Computed values

Li₂Mn₃NiO₈ (#166) by r²SCAN+U → G-modulus 73 GPa, elastic modulus 186 GPa
AgI (P63mc) by r²SCAN+rVV10 → G-modulus 7 GPa, elastic modulus 18 GPa; vs measured: AgI (β, P63mc): shear modulus = 4.4 GPa, Young's modulus = 12 GPa
O₆PbSrTi₂ (#38) by DFT (r2SCAN) → G-modulus 65 GPa, elastic modulus 163 GPa
CaO₆SnTi₂ (#38) by r²SCAN+rVV10 → G-modulus 54 GPa, elastic modulus 137 GPa
ScNbGe (P4/nmm) by DFT (r2SCAN) → G-modulus 45 GPa, elastic modulus 120 GPa
Al₂InN₃ (#36) by r²SCAN+rVV10 → G-modulus 103 GPa, elastic modulus 261 GPa
Ba₂CuS₃ (#71) by DFT (r2SCAN) → G-modulus 27 GPa, elastic modulus 68 GPa
ZrAl3-type InPd₃ by DFT (r2SCAN) → G-modulus 54 GPa, elastic modulus 145 GPa
AgCd₂GaSe₄ (#8) by r²SCAN+rVV10 → G-modulus 14 GPa, elastic modulus 39 GPa
Ba₉Ca₃Fe₈La₄O₃₀ (#1) by r²SCAN+U → G-modulus 50 GPa, elastic modulus 128 GPa
KO₂Tl (#194) by DFT (r2SCAN) → G-modulus 32 GPa, elastic modulus 86 GPa
Tb2Sn2O7 (Fd-3m) by DFT (r2SCAN) → G-modulus 103 GPa, elastic modulus 262 GPa
W3Al8 (C2/m) by DFT (r2SCAN) → G-modulus 121 GPa, elastic modulus 290 GPa
wurtzite boron phosphide by DFT (r2SCAN) → G-modulus 174 GPa, elastic modulus 389 GPa; vs measured: BP (F-43m): shear modulus = 136 GPa, Young's modulus = 362 GPa (polycrystal, nanoindentation)
Fe₁₂Mn₁₇ (#217) by DFT (r2SCAN) → G-modulus 63 GPa, elastic modulus 155 GPa
Mn₆PtRh (#123) by DFT (r2SCAN) → G-modulus 77 GPa, elastic modulus 192 GPa
SmAg3Se3 (R-3) by DFT (r2SCAN) → G-modulus 21 GPa, elastic modulus 55 GPa
CTiV₂ (#129) by DFT (r2SCAN) → G-modulus 87 GPa, elastic modulus 226 GPa
HfS2 (P-3m1) by DFT (r2SCAN) → G-modulus 21 GPa, elastic modulus 49 GPa
Th3P4-type La₃Te₄ by DFT (PBEsol) → G-modulus 29 GPa, elastic modulus 75 GPa
BSc₅Se₄ (#87) by r²SCAN+rVV10 → G-modulus 60 GPa, elastic modulus 147 GPa
Na₅Sn₂ (#166) by r²SCAN+rVV10 → G-modulus 12 GPa, elastic modulus 31 GPa
BaCu2SnSe4 (Ama2) by r²SCAN+rVV10 → G-modulus 23 GPa, elastic modulus 58 GPa
Li3YIn4 (Im-3m) by r²SCAN+rVV10 → G-modulus 29 GPa, elastic modulus 72 GPa